First-principles data

r2SCAN run on CrV7Si3BO16 (R3m) finished: max. atomic moment = 2.05 Bohr magnetons, saturation magnetic polarisation J_s = 0.00 T, magnetic energy difference ΔE = E_other − E_FM (lowest-energy other order) = -412 meV per magnetic atom
r2SCAN run on (100) TaCo6Zn surface (Fm-3m) finished: surface energy = 2.3 J m⁻²
r2SCAN run on LuFeCo (Imma) finished: crystallographic density D_x = 10.50 g cm⁻³, formation energy with respect to competing phases = -3 meV per atom, crystal binding energy relative to isolated atoms = 4.73 eV atom⁻¹, density of states at the Fermi level = 0.49 per eV per atom
r2SCAN run on Th2HfNbSb2 (Immm) finished: B_0 = 109 GPa
r2SCAN+rVV10 run on (110) TlGaSe2 surface (I4/mcm) finished: IP = 4.7 eV
r2SCAN+U run on CuCo3O4 (P42/mmc) finished: mean atomic volume = 12 Å³/atom
r2SCAN+U run on Cr4Ti5Si3O20 (C2) finished: maximum altermagnetic spin splitting = 0.42 eV, mean altermagnetic band splitting = 0.152 eV, energy of the lowest non-altermagnetic order relative to the lowest altermagnetic order = 2.4 meV per magnetic atom
HSE06 run on CuFe2O2F4 (P4_2/mnm) finished: calculated minimum direct band gap = 3.70 eV
r2SCAN run on (310) LiGa4PbAs3 surface (P-43m) finished: surface energy = 0.5 J m⁻²
HSE06 run on 2H-WSe2 finished: calculated minimum direct band gap = 1.94 eV [measured: smallest direct gap = 1.69 eV (0 K, reflectance of the A exciton)]
QSGW with the vertex run on GaTe3Cl4 (P1) finished: E_g (QSGW with vertex corrections) = 2.70 eV, minimum direct band gap from QSGW with vertex corrections = 2.70 eV
r2SCAN+rVV10 run on InAlNbSe5 (C2) finished: mean atomic volume = 26 Å³/atom
HSE06 run on SrLa2MnAl2O9 (I4/mmm) finished: mean atomic volume = 11 Å³/atom
r2SCANh run on KSr2Ni2O6 (P-1) finished: calculated bandgap energy = 2.2 eV
r2SCAN run on Hf2MnAl3 (R-3m) finished: mean atomic volume = 17 Å³/atom
r2SCANh run on Ag2ZnSiS4 (I-4) finished: magnetic moment = 0.0 μB/atom